First-principles data

When ZrCr2 (C15, Fd-3m) is measured, the bulk modulus is 162 GPa. Calculations on ZrCr2 in Cmcm with r2SCAN yield a bulk modulus B_0 of 81 GPa.

As measured, AlBO3 (R-3c) has a bulk modulus of 207.2 GPa (synchrotron powder XRD in a diamond anvil cell at room temperature). Calculations on calcite-type AlBO3 in R-3c with r2SCAN yield a bulk modulus B_0 of 227 GPa.

With r2SCAN, we obtain for V3WMo8 in Immm a bulk modulus B_0 of 259 GPa.

Calculations on Zn2TiWO6 in R3 with r2SCAN+U yield a bulk modulus B_0 of 215 GPa.

Calculations on AgVO(AsO4) in C2/c with r2SCAN+U yield a bulk modulus B_0 of 118 GPa.

With r2SCAN, we obtain for NaCaYH6 in P-6 a bulk modulus B_0 of 49 GPa.

With r2SCAN, we obtain for SrPt2P in P6222 a bulk modulus B_0 of 123 GPa.

Calculations on Ag5BiF8 in I-4m2 with r2SCAN yield a bulk modulus B_0 of 80 GPa.